Simulation summary

| compound | space group | system | lab value | method | remark | result |
|---|---|---|---|---|---|---|
| Al4PAs3 | Pmm2 | -1.6% biaxial strain in the (001) plane | - | PBEsol+D3(BJ) | - | V/N 21.4 Å³/atom |
| tetragonal SnO2 (tin(IV) oxide) | P4_2/nmc, tetragonal | pressure: 2 GPa | SnO2 (P42/mnm) at ambient pressure: volume = 11.92 Å³/atom (diffraction) | rigid-ion Morse (force field) | - | V/N 11.6 Å³/atom |
| WCr3O12 | Pm | -1.5% biaxial strain in the (001) plane | - | rVV10 | - | calculated direct gap E_g,dir 1.336 eV |
| ScCu3In2O6 | C2/m | +1.5% uniaxial strain along [010] | - | PBEsol+U | - | electron effective mass 0.48 m_e |
| monoclinic PtHf4Si3 | Pm, monoclinic | (001) biaxial strain, ε = +3% | - | PET-OMat-S (machine-learned potential) | - | V/N 18.4 Å³/atom |
| cubic Al4ZnCdO8 | F-43m, cubic | - | - | MACE-MPA-0+D3(BJ) (machine-learned potential) | without LO-TO splitting | highest phonon wavenumber at q = 0 (without LO–TO splitting) 809 cm⁻¹ |
| Fe5Co3 | Im-3m | - | - | PBEsol | - | N(E) within ~0.2 eV of E_F 0.492 states/eV per atom; spin polarisation near the Fermi level -34.77 %; highest spin moment of any atom 2.653 μB |
| rhombohedral In2Sc2YN5 | R3m, rhombohedral | - | - | PBE | doubtful: it includes the strain energy of another functional's geometry | ΔE_f -0.94 eV/atom |